With DFT-r2SCAN, we obtain for Ti$_8$Pt$_8$Ge$_4$Si$_3$Sb (I$\bar{4}$m2) an average volume per atom of 17.6 Å³/atom.

With r2SCAN+rVV10, we obtain for the (0001) surface of Pd2Te3 (R-3m) a work function Φ of 4.87 eV.

Calculations on chalcopyrite AgInS2 (I-42d) with PBE0 yield an average volume per atom of 24.8 Å³/atom. In the lab, it shows a volume of 24.16 Å³/atom (diffraction).

Calculations on MnGaSbO$_6$ (P4$_2$nm) (element: O) with r2SCAN+U yield a formation energy of a surface O vacancy of 0.05 eV.

Calculations on the (11$\bar{2}$0) face of Co$_4$Ge (cobalt germanide) (R$\bar{3}$m) with DFT-r2SCAN yield a surface formation energy of 1.83 J m-2.

Calculations on LiMg$_{26}$Se$_{26}$I (F$\bar{4}$3m) with DFT-PBEsol yield a modulus of elasticity in shear of 14 GPa and a modulus of elasticity of 39 GPa.

Calculations on TlSbF$_6$ (R$\bar{3}$) with r2SCAN+rVV10 yield a ΔE$_f$ of -2.50 eV/atom.

With r2SCAN+rVV10, we obtain for SbAs$_2$I$_9$ (P3) a crystal density of 4.97 g cm⁻³, an energy above the convex hull of competing phases of 11 meV atom⁻¹ and a cohesive energy (E$_{coh}$) of 2.08 eV/atom.

Calculations on Cs3K8SbTe4 (I4/m) with r2SCAN+rVV10 yield an average volume per atom of 45.7 Å³/atom.

Calculations on Ni$_2$PtRhO$_8$ (nickel platinum rhodium oxide) (P2/m) with DFT-r2SCAN yield a modulus of elasticity in shear of 112 GPa and a modulus of elasticity of 283 GPa.

With DFT-r2SCAN, we obtain for the (001) surface of Ba6Cu4Sc3InO10S4 (Amm2) (remark: may be polar) a surface formation energy of 0.87 J m-2.

Calculations on LiInS$_2$ (lithium indium sulfide) (I4$_1$/amd) with DFT-r2SCAN yield a ΔE$_f$ of -1.06 eV/atom.

With DFT-r2SCAN, we obtain for HoCuZn$_2$O$_4$ (holmium copper zinc oxide) (P$\bar{3}$m1) a ΔE$_f$ of -2.11 eV/atom.

Calculations on the (11$\bar{2}$3) face of Ti$_6$ON (P$\bar{3}$1c) with DFT-r2SCAN yield a work function Φ of 3.47 eV.

With r2SCAN+U, we obtain for KMnW$_2$O$_8$ (potassium manganese tungsten oxide) (P$\bar{1}$) a crystal density of 5.23 g cm⁻³ and an energy above the convex hull of competing phases of 23 meV atom⁻¹.

Calculations on Pb$_2$Mn$_5$O$_{12}$ (lead manganese oxide) (C2/m) with r2SCAN+U+rVV10 yield a modulus of elasticity in shear of 34 GPa and a modulus of elasticity of 90 GPa.